| crystal | symmetry | system | expt. | method | remark | result |
|---|---|---|---|---|---|---|
| bcc Ru | - | at 4 GPa | Ru (P63/mmc) at ambient pressure: volume 13.55 Å³/atom (diffraction) | DFT-PBEsol | - | volume 13.6 Å³ per atom |
| monoclinic CdGa2S2Se2 | C2, monoclinic | - | - | DFT-PBE | doubtful: it includes the strain energy of another functional's geometry | heat of formation -0.67 eV per atom |